Calculated properties

We ran PBEsol on orthorhombic Ti$_3$Zn$_5$ in Pmmm, No. 47 and found that its volume is 14.6 A^3/atom.
When trigonal B$_4$NP$_2$As in P3m1, No. 156 is calculated with SCAN, the volume is 10.7 A^3/atom.
When rhombohedral Pb$_2$SeTe in R$\bar{3}$m, No. 166 is calculated with HSE06, the volume is 31.8 A^3/atom.
We ran PBEsol on CuAuLi8 in I41/a (+0.5% biaxial strain in the (001) plane) and found that its volume is 15.9 A^3/atom.
We ran r2SCAN+rVV10 on Fe4PtPdNi2 in Cmmm (at 10 GPa) and found that its volume is 11.9 A^3/atom.
When orthorhombic Ta$_3$W$_3$Ti$_2$ in Immm, No. 71 (at 4 GPa) is calculated with HSE06, the volume is 16.5 A^3/atom.
When rhombohedral MgCo$_2$BiO$_6$ in R3, No. 146 (at 12 GPa) is calculated with r2SCAN, the volume is 9.5 A^3/atom.
When monoclinic TiRh$_2$Al$_5$ in P2/m, No. 10 is calculated with HSE06, the volume is 14.6 A^3/atom.
When orthorhombic Ta$_2$MoWS$_8$ in Pmm2, No. 25 is calculated with r2SCAN+D3(BJ), the volume is 18.7 A^3/atom.
We ran r2SCAN on tetragonal YTaGa in P4/nmm, No. 129 and found that its volume is 21.8 A^3/atom.
When monoclinic Pd$_5$Ni in C2/m, No. 12 is calculated with PBEsol, the volume is 14.0 A^3/atom.
When orthorhombic perovskite lead zirconate in Pbam, No. 55 is calculated with HSE06, the volume is 14.3 A^3/atom. In experiments on it, the volume is 14.25 Å³/atom (300 K, diffraction).
We ran HSEsol on monoclinic Ti$_5$Co$_2$ in C2/c, No. 15 (at 15 GPa) and found that its volume is 13.5 A^3/atom.
We ran MACE-MPA-0 (machine-learned potential) on trigonal PdRuF$_6$ in P312, No. 149 and found that its volume is 13.9 A^3/atom.
We ran r2SCAN on rhombohedral Sc$_2$Au$_2$Cd$_3$ in R$\bar{3}$m, No. 166 (-3.6% biaxial strain in the (0001) plane) and found that its volume is 19.8 A^3/atom.
We ran r2SCAN on rhombohedral MgAl$_{10}$O$_{16}$ in R3m, No. 160 (+1.6% uniaxial strain along [1-100]) and found that its volume is 9.3 A^3/atom.